Computed values

crystal	space group	case	functional	result	observed
NiRu$_2$Si$_6$	Immm	-	SevenNet-l3i5 (machine-learned potential)	bulk modulus B$_0$ 171 GPa	-
Sn$_4$S$_5$Se$_3$	P3m1	+2.4% biaxial strain in the (0001) plane	GLLB-SC	calculated band gap 1.2 eV	unstrained SnS1.25Se0.75 (alloy, P-3m1): optical gap = 1.71 eV (300 K, piezoreflectance)